LDA predicts that a freestanding sheet of Ge3H (outermost H replaced by Br) (remark: doubtful: the gap is so narrow that the bands may be crossed or inverted) has a calculated band gap of 0.14 eV.
HSE06@PBE gives the trigonal ordered Mg0.5Zn0.5O (11-20) surface in #156 (4.9 Å thick film) a calculated band gap of 3.94 eV. Experimentally, Mg0.5Zn0.5O (alloy, P63mc) has a band gap of 4.5 eV (film).
HSE06@PBE predicts that a freestanding sheet of gamma-indium(II) selenide (number of layers: 1) has a calculated band gap of 2.34 eV. Experiment gives InSe (gamma, layered, R3m) an optical gap of 1.48 eV (few layers, 5 layers, 300 K, photoluminescence).
WC predicts that a freestanding sheet of bismuth(III) iodide (BiI3) has a calculated band gap of 2.54 eV.